{"compound": "Sr₂Sb₂O₂S₃", "space_group": "C2/m", "system": "+2.4% biaxial strain in the (001) plane", "method": "DFT-HSE06", "theoretical smallest direct gap [eV]": 1.665, "expt.": "unstrained Sr2Sb2O2S3 (P21/c): band gap = 2.44 eV (powder, diffuse reflectance)"}
{"compound": "Sn₄SSe₂Te", "space_group": "R3m", "method": "optB88-vdW", "remark": "doubtful: the cells may differ in a second way, such as a distortion that only some of them made, so their differences needn't come from the stated change", "theoretical smallest direct gap [eV]": 0.299}